{"compound": "LaYMo2N6", "space_group": "Amm2", "method": "PBEsol", "cell volume per atom [Å³ per atom]": 14.0}
{"compound": "NbMoY₂Si₂", "space_group": "P4̄m2", "method": "r2SCAN", "cell volume per atom [Å³ per atom]": 20.1}
{"compound": "B₃PAsSb", "space_group": "P3m1", "system": "biaxial ε∥ = -2.25%, (0001) plane", "method": "r2SCAN", "cell volume per atom [Å³ per atom]": 13.9}
{"compound": "ZnAg₃", "space_group": "Pm3̄m", "method": "optB88-vdW", "cell volume per atom [Å³ per atom]": 16.9}
{"compound": "Ag₄AuSb", "space_group": "P2/m", "method": "N12", "cell volume per atom [Å³ per atom]": 18.2}
{"compound": "Cd₂MgPbTeSSe₂", "space_group": "P1", "method": "r2SCAN", "cell volume per atom [Å³ per atom]": 30.1}
{"compound": "PtHfSSe₃", "space_group": "P3m1", "system": "biaxial ε∥ = +1.5%, (0001) plane", "method": "rVV10", "cell volume per atom [Å³ per atom]": 23.9}
{"compound": "AlBNP", "space_group": "Pmc2₁", "system": "biaxial ε∥ = +3%, (100) plane", "method": "PBEsol", "cell volume per atom [Å³ per atom]": 12.0}
{"compound": "Sc₂SiGe", "space_group": "Amm2", "method": "OFR2", "cell volume per atom [Å³ per atom]": 18.3}
{"compound": "MoSrF₆", "space_group": "P312", "system": "biaxial ε∥ = -0.8%, (112̄0) plane", "method": "PET-OMat-S (machine-learned potential)", "cell volume per atom [Å³ per atom]": 17.8}
{"compound": "rock-salt ZnO", "space_group": "Fm3̄m", "method": "r2SCAN", "cell volume per atom [Å³ per atom]": 9.7, "measured": "ZnO (P63mc): volume 11.90 Å³/atom (293 K, diffraction)"}
{"compound": "MgCdInBi", "space_group": "Pmmm", "system": "-1.6% uniaxial strain along [001]", "method": "PBEsol", "cell volume per atom [Å³ per atom]": 24.7}
{"compound": "HgMgTe₂", "space_group": "I4̄2d", "method": "r2SCAN", "cell volume per atom [Å³ per atom]": 34.6}
{"compound": "HgSb₂S₄", "space_group": "C2/m", "method": "PET-OMat-S+D3(BJ) (machine-learned potential)", "cell volume per atom [Å³ per atom]": 24.2}
{"compound": "Mg₂KCsAs₂", "space_group": "P4mm", "method": "HSE06", "cell volume per atom [Å³ per atom]": 29.8}
{"compound": "PbSi₃CGe₃", "space_group": "R3m", "method": "r2SCAN", "cell volume per atom [Å³ per atom]": 20.6}
{"compound": "F", "space_group": "R3̄m", "system": "at p = 3 GPa", "method": "BLYP+D3", "cell volume per atom [Å³ per atom]": 12.3}
{"compound": "Cu₂ZrSc", "space_group": "P4mm", "method": "r2SCAN+SOC", "cell volume per atom [Å³ per atom]": 17.2}
{"compound": "SrBaSe₂O₆", "space_group": "R3̄", "method": "MACE-MPA-0+D3(BJ) (machine-learned potential)", "cell volume per atom [Å³ per atom]": 18.2}
{"compound": "L12 PtNi3", "space_group": "Pm-3m", "system": "+1% biaxial strain in the (110) plane", "method": "HSE06", "remark": "doubtful: the cells may be in different spin or electronic states, so their differences needn't come from the stated change", "cell volume per atom [Å³ per atom]": 12.9}
{"compound": "Pb₂ZnMgBr₈", "space_group": "C2/m", "method": "optB88-vdW", "cell volume per atom [Å³ per atom]": 29.9}
{"compound": "AlV₅", "space_group": "Cmmm", "system": "at p = 5 GPa", "method": "HISS", "cell volume per atom [Å³ per atom]": 13.0}
{"compound": "CaSnO3", "space_group": "Imma", "method": "rigid-ion Morse (force field)", "cell volume per atom [Å³ per atom]": 12.5, "measured": "CaSnO3 (Pm-3m): volume 10.97 Å³/atom (diffraction)"}
{"compound": "Cu₂CaGeSi", "space_group": "I4mm", "method": "PBEsol", "cell volume per atom [Å³ per atom]": 16.3}